{"formula": "Ba2LaNbO6", "sg": "I4/m", "xc": "DFT-r2SCAN", "computed Eg^dir [eV]": 3.716}
{"formula": "GaAsS4", "sg": "I-4", "xc": "PET-OMAD-S+D3(BJ) (machine-learned potential)", "remark": "doubtful: it relaxed to a cell whose proportions differ from the given one's by over 8%", "formation energy from the elements [eV/atom]": -0.35}
{"formula": "Mg2SnSiAs4", "sg": "I-4", "xc": "BEEF-vdW", "formation energy from the elements [eV/atom]": -0.31}
{"formula": "AlTa3C2 MAX phase", "case": "uniaxial [1-100] strain of +1.5%", "xc": "DFT-PBEsol", "DOS near EF (about ±0.4 eV) [states/eV per atom]": 0.215, "strain energy [meV atom⁻¹]": 3.439, "axial stress under uniaxial loading (tensile positive) [GPa]": 5.675}
{"formula": "Cr2TaS6", "sg": "C2/m", "xc": "rVV10", "DOS near EF (about ±0.4 eV) [states/eV per atom]": 0.504, "spin polarization P close to the Fermi level [%]": 69.79, "GH [GPa]": 26.93, "aggregate Young's modulus Y (VRH) [GPa]": 67.36, "highest Gamma-point phonon wavenumber of the calculated cell [cm^-1]": 352.9, "largest atomic spin magnetic moment [μB]": 2.453}
{"formula": "AlZr5", "sg": "Cmmm", "xc": "PET-MAD-S 1.6 (machine-learned potential)", "V/N [Å³ per atom]": 22.0}
{"formula": "SnCsTe3", "sg": "P-1", "xc": "DFT (LDA)", "average electron effective mass [m_e]": 0.42}
{"formula": "TaLu2ScO7", "sg": "Cmcm", "xc": "DFT-PBEsol", "average high-frequency dielectric constant": 5.076, "static refractive index n(0) averaged over directions": 2.253}
{"formula": "double perovskite CoFeLa2O6", "sg": "R-3", "xc": "DFT-r2SCAN", "total magnetic moment per atom [μB per atom]": 0.50}
{"formula": "HfVS2Se2", "sg": "P2/m", "xc": "PBEsol+DMFT", "largest long-lived d-shell local moment in the paramagnetic state [μB]": 1.042, "maximum instantaneous local moment of a d shell [μB]": 1.964, "quasiparticle mass enhancement": 1.866}
{"formula": "V2CP MAX phase", "sg": "P63/mmc", "xc": "HISS+SOC", "V/N [Å³ per atom]": 10.5}
{"formula": "ZnAgSc4", "sg": "P4/mmm", "xc": "MACE-MPA-0 (machine-learned potential)", "V/N [Å³ per atom]": 21.6}
{"formula": "Ag3Pt", "sg": "Pm-3m", "xc": "WC", "V/N [Å³ per atom]": 16.4}
{"formula": "PtLaI", "sg": "P-3m1", "case": "under biaxial strain of +2.25% in the (0001) plane, other dimensions fixed", "xc": "HSE06+D3", "computed Eg^dir [eV]": 1.486, "strain energy [meV atom⁻¹]": 8.374, "average in-plane stress (σxx + σyy)/2 (tensile > 0) [GPa]": 1.714}
{"formula": "Pb3Cd2BaS6", "sg": "C2/m", "xc": "MACE-MPA-0+D3(BJ) (machine-learned potential)", "formation energy from the elements [eV/atom]": -0.86}
{"formula": "RbTlSe", "sg": "R3m", "xc": "DFT-r2SCAN", "εs": 9.4}
{"formula": "NiNb2", "sg": "I4/mcm", "xc": "HSE12", "bulk modulus B [GPa]": 214}
{"formula": "Cs2YLuS4", "sg": "P-3m1", "xc": "DFT-PBEsol", "GH [GPa]": 27.99, "aggregate Young's modulus Y (VRH) [GPa]": 69.92, "C11 [GPa]": 82.27, "C12 [GPa]": 27.37, "C13 [GPa]": 26.19}
{"formula": "ScPdAu4", "sg": "C2/m", "xc": "DFT-r2SCAN", "computed E_gap [eV]": 0.00}
{"formula": "VHf3Co4", "sg": "Im-3m", "xc": "PET-OMat-S (machine-learned potential)", "V/N [Å³ per atom]": 14.9}
{"formula": "NiAs-type MgTe", "sg": "P63/mmc", "case": "(0001) biaxial strain, ε = +1.5%", "xc": "DFT-r2SCAN", "strain energy [meV atom⁻¹]": 3.928, "average in-plane stress (σxx + σyy)/2 (tensile > 0) [GPa]": 1.557}
{"formula": "Bi3AuFe", "sg": "P21/m", "xc": "DFT-r2SCAN", "ρ [g/cc]": 11.50, "mean nearest-neighbour distance [Å]": 2.765, "length of lattice vector a [Å]": 7.917, "length of lattice vector b [Å]": 4.088, "cell length c [Å]": 7.959, "lattice angle β of the conventional cell [deg]": 99.40}
{"formula": "cubic SrTiO3", "sg": "Pm-3m", "xc": "LDA+U", "V/N [Å³ per atom]": 11.5, "expt.": "volume 11.85 Å³/atom (diffraction)"}
{"formula": "AuSbO4", "sg": "C2/c", "xc": "DFT-r2SCAN", "bulk modulus B [GPa]": 41}
{"formula": "Hf4Ir4BiSb3", "sg": "P-43m", "xc": "DFT-PBEsol", "remark": "doubtful", "εs": 22.8}
{"formula": "Al2LuSi2", "sg": "P-3m1", "case": "(0001) biaxial strain, ε = -0.8%", "xc": "PET-OMat-S (machine-learned potential)", "remark": "without LO-TO splitting", "maximum zone-center phonon frequency (no LO-TO splitting) [cm^-1]": 379}
{"formula": "CuNiCo", "sg": "P4mm", "xc": "EAM (force field)", "remark": "without LO-TO splitting", "maximum zone-center phonon frequency (no LO-TO splitting) [cm^-1]": 309}
{"formula": "AlAs", "case": "under biaxial strain of +1.5% in the (001) plane, other dimensions fixed", "xc": "DFT (LDA)", "strain energy [meV atom⁻¹]": 5.140, "average in-plane stress (σxx + σyy)/2 (tensile > 0) [GPa]": 2.398}
{"formula": "ScSr2SbO6", "sg": "I4/m", "xc": "DFT-PBEsol", "εs": 22.3, "expt.": "ScSr2SbO6 (tetragonal): static permittivity 12.5 (at 1 MHz)"}
{"formula": "PdScSi", "sg": "P63/mmc", "xc": "DFT-PBEsol", "remark": "without LO-TO splitting", "maximum zone-center phonon frequency (no LO-TO splitting) [cm^-1]": 348}
{"formula": "InScTe2", "sg": "C2/m", "xc": "MS2", "DOS near EF (about ±0.4 eV) [states/eV per atom]": 0.319}
{"formula": "Tl4NaBr3I2", "sg": "C2/m", "xc": "DFT-HSE06", "remark": "doubtful", "directional harmonic mean hole mass ⟨1/mh*⟩⁻¹ [m_e]": 1.235}